{"formula": "CLaSc(010) surface", "sg": "Pmmn", "case": "film thickness 9.2 Å", "xc": "DFT-HSE06", "DOS near EF (about ±0.2 eV) [states/eV per atom]": 0.546}
{"formula": "CaPd7", "sg": "Fm-3m", "case": "neutral point defect v_Pd (next to 12 Pd), Pd-rich case, periodic cell with 32 atoms", "xc": "BEEF-vdW", "formation energy [eV]": 1.86}
{"formula": "Ga3In4N7", "sg": "I-4m2", "xc": "DFT-r2SCAN", "formation enthalpy [eV per atom]": -0.28}
{"formula": "GaHf2Sb2Zr4", "sg": "Amm2", "xc": "DFT-r2SCAN", "calculated density [g/cm^3]": 8.803, "nearest-neighbor distance averaged over all atoms [Å]": 2.854, "lattice constant a [Å]": 3.924, "cell parameter along the b axis [Å]": 13.12, "unit-cell edge length c [Å]": 7.586, "average distance from Hf to its 11 nearest neighbors [Å]": 3.103}
{"formula": "La2MgO6V", "sg": "R-3", "case": "neutral point defect Mg_La, supercell of 30 atoms", "xc": "DFT-r2SCAN", "average outward relaxation of the first-neighbor shell around the defect [Å]": -0.272, "maximum host-atom displacement [Å]": 0.293}
{"formula": "La5Pb3S", "sg": "P63/mcm", "case": "neutral point defect v_Pb, supercell of 36 atoms", "xc": "HSEsol", "DOS near EF (about ±0.4 eV) [states/eV per atom]": 0.637}
{"formula": "orthorhombic cobalt diselenide(010) surface", "case": "film thickness 17.2 Å", "xc": "DFT (LDA)", "remark": "doubtful: it includes the strain energy of another functional's geometry", "surface energy γ [J/m2]": 0.69}
{"formula": "hexagonal zirconium monoxide", "sg": "P-62m", "case": "point defect Sb_Zr (6-fold site), x_Sb = 11.1%", "xc": "DFT-PBEsol", "DOS near EF (about ±0.4 eV) [states/eV per atom]": 0.182}
{"formula": "AlGa5P5Sb", "sg": "Pmm2", "case": "neutral point defect v_Ga (site 2 of 5), supercell of 24 atoms", "xc": "HSE03", "remark": "doubtful", "calculated largest eigenvalue gap in the neighborhood of the Fermi level [eV]": 0.592, "total spin magnetic moment of the cell [Bohr magnetons]": 0.250, "largest atomic spin magnetic moment [Bohr magnetons]": 0.218}
{"formula": "Ag4BiSn", "sg": "F-43m", "case": "point defect Sb_Bi, site fraction 1/4", "xc": "DFT-HSE06", "DOS near EF (about ±0.4 eV) [states/eV per atom]": 0.302}
{"formula": "Ga3La4Ni", "sg": "Pmm2", "case": "neutral point defect v_La (17-fold site), supercell of 32 atoms", "xc": "DFT-r2SCAN", "maximum host-atom displacement [Å]": 0.479}
{"formula": "CoFe3NiPt", "sg": "Amm2", "xc": "EAM (force field)", "average volume per atom [A^3/atom]": 11.6}
{"formula": "ordered In0.6Al0.4P0.6Sb0.4", "sg": "Cm", "xc": "DFT-PBEsol", "average volume per atom [A^3/atom]": 26.8}
{"formula": "ordered Zn0.25Hg0.75S0.5Te0.25Se0.25", "sg": "Imm2", "xc": "Stillinger-Weber (force field)", "Debye temperature ΘD from the average sound velocity [K]": 193.2}
{"formula": "RhRu4", "sg": "P-3m1", "xc": "rev-vdW-DF2", "DOS near EF (about ±0.4 eV) [states/eV per atom]": 0.937}
{"formula": "AgBO4Zn2(100) surface", "sg": "I-42m", "case": "film thickness 4.7 Å", "xc": "HLE17", "calculated band gap [eV]": 1.93}
{"formula": "Ca3Pd2", "sg": "P4/mbm", "case": "neutral point defect B_i, supercell of 30 atoms", "xc": "r2SCAN+SOC", "DOS near EF (about ±0.4 eV) [states/eV per atom]": 0.461}
{"formula": "In8GaBi2", "sg": "Immm", "xc": "DFT-r2SCAN", "lattice constant a [Å]": 4.532, "cell parameter along the b axis [Å]": 8.137, "unit-cell edge length c [Å]": 16.50, "calculated density [g/cm^3]": 7.676, "nearest-neighbor distance averaged over all atoms [Å]": 3.107, "shortest interatomic contact [Å]": 3.013}
{"formula": "1T-NbS2", "sg": "P-3m1", "xc": "HISS", "DOS near EF (about ±0.4 eV) [states/eV per atom]": 0.434}
{"formula": "Cs2S4SrZn2", "sg": "C2/m", "xc": "DFT-HSE06", "calculated Eg (direct) [eV]": 3.550}
{"formula": "Br2CuFeI2", "sg": "C2", "case": "neutral point defect He_i, supercell of 30 atoms", "xc": "DFT-PBEsol", "remark": "not the ground state", "total spin magnetic moment of the cell [Bohr magnetons]": 24.99, "largest atomic spin magnetic moment [Bohr magnetons]": 3.513}
{"formula": "Sr5Ge2Sb", "sg": "Fmmm", "xc": "DFT-PBEsol", "DOS near EF (about ±0.4 eV) [states/eV per atom]": 0.341}
{"formula": "BrHSZr", "sg": "R3m", "case": "atomically thin sheet, layer count 4", "xc": "DFT (LDA)", "remark": "doubtful", "work function [eV]": 6.82}
{"formula": "BiCa2O6Ta", "sg": "R-3", "case": "neutral point defect v_O, 30 atoms per supercell, pure elements as reference", "xc": "DFT-HSE06", "remark": "doubtful: the cells may differ in a second way, such as a distortion that only some of them made, so their differences needn't come from the stated change", "formation energy [eV]": 4.18}
{"formula": "CdSe6Zn5", "sg": "Cm", "case": "point defect Te_Se (site 1 of 6), site fraction 1/18", "xc": "DD-r2SCANH", "calculated largest eigenvalue gap in the neighborhood of the Fermi level [eV]": 2.561, "calculated energy gap between occupied and unoccupied states [eV]": 2.561, "observed": "undoped CdSe6Zn5 (alloy, F-43m): band gap 2.43 eV (295 K, free-exciton photoluminescence)"}
{"formula": "sodium pyrosulfate (Na2S2O7)", "sg": "P-1", "case": "neutral point defect v_O (site 7 of 7), supercell of 44 atoms", "xc": "DFT-HSE06", "calculated largest eigenvalue gap in the neighborhood of the Fermi level [eV]": 6.336, "calculated energy gap between occupied and unoccupied states [eV]": 6.336}
{"formula": "AsNSr2Zn", "sg": "P21/m", "xc": "HSE12s", "calculated Eg (direct) [eV]": 1.582}
{"formula": "Ga2GeO6Zn", "sg": "P-3m1", "xc": "PBE0", "calculated largest eigenvalue gap in the neighborhood of the Fermi level [eV]": 2.060, "calculated energy gap between occupied and unoccupied states [eV]": 2.060}
{"formula": "FeMnSn4", "sg": "I422", "xc": "DFT-PBEsol", "net magnetization [μB/atom]": 0.56}
{"formula": "mercury sulfide (HgS)", "sg": "P42/mnm", "case": "(101) surface plane, film thickness 14.4 Å", "xc": "DFT-HSE06", "calculated Eg (direct) [eV]": 2.965, "observed": "bulk HgS (α (cinnabar, hexagonal), P3121): band gap 2.0 eV"}
{"formula": "Mg3ZnAl3", "sg": "P63/m", "xc": "PET-MAD-S 1.6 (machine-learned potential)", "single-crystal elastic constant C44 [GPa]": 19.86, "polycrystalline Poisson's ratio ν (Hill average)": 0.361, "vL (polycrystal) [km s⁻¹]": 5.112, "transverse wave speed cT in a polycrystalline solid [km s⁻¹]": 2.386, "Debye temperature ΘD from the average sound velocity [K]": 305.4}
{"formula": "ordered LiIn0.5Ga0.5Te2", "sg": "I-4", "case": "neutral point defect Li_In, supercell of 40 atoms", "xc": "DFT-HSE06", "calculated largest eigenvalue gap in the neighborhood of the Fermi level [eV]": 2.256}